Computed values

Crystal & Symmetry & System & observed & Method & Remark & Result \\
\hline
C$_{5}$Hf$_{2}$Ta$_{3}$ & I4/mmm & - & - & DFT-PBEsol & - & density of states within about 0.4 eV of the Fermi level 0.276 states/eV per atom \\
Cu$_{2}$Y & Imma & - & volume 18.07 Å³/atom (diffraction) & DFT-r2SCAN & - & volume 17.6 Å³ per atom \\
Cl$_{6}$Rb$_{2}$Sb & - & thin (111)-oriented layer, about 12 Å thick, with Cs for the outermost Rb & - & WC & - & density of states within about 0.2 eV of the Fermi level 0.376 states/eV per atom \\
CdCuSe$_{2}$ & R3m & - & - & MACE-MPA-0 (machine-learned potential) & - & energy of formation -0.31 eV per atom \\
ordered Zr$_{0.5}$Ti$_{0.5}$O$_{2}$ & I$\bar{4}$m2 & neutral Vac$_{\mathrm{Zr}}$ center, 30-atom cell & - & LAK & - & net spin moment of the cell 4 μB; largest spin moment on one atom 1.083 μB \\
InS & P$\bar{6}$m2 & neutral S$_{\mathrm{i}}$ center, 32-atom cell, In-rich & - & PBEsol+D3(BJ) & doubtful: it includes the strain energy of another functional's geometry & defect formation energy 2.40 eV \\
Cu$_{2}$La(10$\bar{1}$1) & P6/mmm & 13.2 Å film & - & DFT-PBEsol & - & surface energy 1.06 J/m² \\
CrPTi(10$\bar{1}$0) & P$\bar{6}$2m & 16.5 Å film & - & DFT (LDA) & doubtful & work function 4.10 eV \\
BiNaSSe & R3m & - & - & AM05 & - & mean electron mass 0.20 electron masses \\
SeTe$_{2}$Zn$_{3}$ & P3m1 & neutral Vac$_{\mathrm{Te}}$ center (site 3 of 4), 36-atom cell & - & DFT-r2SCAN & - & mean outward shift of the defect site's first shell of neighbours -0.417 Å; largest shift of a host atom 0.827 Å \\
CuAl & P4/mmm & (110) surface, 6.2 Å film & - & RPBE+D3 & - & work function 4.33 eV \\
AsTi(11$\bar{2}$0) & P6$_{3}$/mmc & 9.1 Å film & - & r2SCAN+rVV10 & - & density of states within about 0.2 eV of the Fermi level 0.740 states/eV per atom \\
rutile O$_{2}$W(1 0 0) & P4$_{2}$/mnm & 5.0 Å film & - & DFT-PBE & - & surface energy 1.70 J/m² \\
Ge$_{2}$O$_{8}$SiSn & Pmmm & - & - & MACE-MPA-0+D3(BJ) (machine-learned potential) & - & elastic Debye temperature 704.0 K \\
CrMoCN & P-6m2 & Si substituting for C, 1 in 8 & - & DFT-r2SCAN & - & substitution energy 2.37 eV \\
BFe(0 0 1) & Pnma & 9.9 Å film & BFe (Pnma): work function 3.6 eV & DFT-r2SCAN & doubtful & work function 4.58 eV \\
half-Heusler CoSbV & - & Ta$_{\mathrm{V}}$ center, 1 in 8 & - & SCAN & doubtful: it includes the strain energy of another functional's geometry & substitution energy -0.22 eV \\
GaAl2PAs2 & Imm2 & (010) surface, 12.0 Å film & - & PBE+D3(BJ) & - & electron affinity 4.17 eV \\
GaInO$_{6}$Sc$_{2}$ & R3 & - & - & SevenNet-l3i5 (machine-learned potential) & - & elastic constant C44 67.53 GPa; Poisson's ratio (Hill average) 0.325; longitudinal speed of sound in a polycrystal 7.103 km/s; transverse speed of sound in a polycrystal 3.616 km/s; elastic Debye temperature 529.8 K \\
Ir2P & - & (111) film, about 10 Å thick, with Co for the outermost Ir & - & DFT-PBE & - & net moment 0.24 μB per atom \\
ordered W$_{0.5}$Mo$_{0.5}$Te$_{2}$ & P$\bar{3}$m1 & Sb$_{\mathrm{Te}}$ center (site 3 of 4), 1 in 24 & - & MACE-MPA-0 (machine-learned potential) & doubtful: it includes the strain energy of another functional's geometry & substitution energy 1.10 eV \\
CHfNNb(1 1 0) & P4/mmm & 9.0 Å film & - & PET-OMat-S (machine-learned potential) & - & surface energy 1.15 J/m² \\
sudburyite (PdSb) & P63/mmc & neutral Sb-on-Pd antisite, 32-atom cell & - & DFT-r2SCAN & - & density of states within about 0.4 eV of the Fermi level 0.418 states/eV per atom \\
BiO$_{3}$Sc & R3c & Mn$_{\mathrm{Sc}}$ center, 1 in 6 & - & r2SCAN+rVV10 & doubtful: it includes the strain energy of another functional's geometry & substitution energy 4.61 eV \\
L12 Fe$_{3}$Ge & - & As$_{\mathrm{Ge}}$ center, 12.5% As & - & DFT-PBEsol & - & density of states within about 0.4 eV of the Fermi level 0.886 states/eV per atom; spin polarisation near the Fermi level -47.34 %; net spin moment of the cell 50.53 μB; largest spin moment on one atom 2.162 μB \\
Th2Sn3Bi3 & R-3m & Sb substituting for Sn, 1 in 12 & - & DFT-r2SCAN & - & substitution energy -0.16 eV \\
vulcanite CuTe & Pmmn & Bi$_{\mathrm{Te}}$ center, 12.5% Bi & - & r2SCAN+D3(BJ) & - & lattice constant a 3.241 Å; lattice constant b 3.943 Å; lattice constant c 6.997 Å; mean distance from the doped site to its 4 nearest neighbours 2.776 Å; change in volume per atom -0.242 % \\
Ti3IrSi4 & Pm & Bi substituting for Si (site 4 of 4), 12.5% Bi & - & optB86b-vdW & - & density of states within about 0.4 eV of the Fermi level 0.621 states/eV per atom \\
AgTi(1 0 0) & P4/nmm & 8.5 Å film & - & EAM (force field) & - & surface energy 1.30 J/m² \\
I$_{6}$Rb$_{2}$Sn & Fm$\bar{3}$m & - & - & DFT-PBE & doubtful & shear modulus (Hill average) 2.96 GPa; Young's modulus (Hill average) 8.03 GPa; elastic constant C11 10.79 GPa; elastic constant C12 8.43 GPa; elastic constant C44 5.39 GPa; Poisson's ratio (Hill average) 0.355 \\
D022 Ni$_{3}$V(1 0 0) & - & 5.2 Å film & - & DFT-PBEsol & - & work function 4.74 eV \\
ordered Hf$_{0.75}$Zr$_{0.25}$S$_{2}$ & - & 2D form & - & rev-vdW-DF2 & doubtful & mean electron mass 0.45 electron masses \\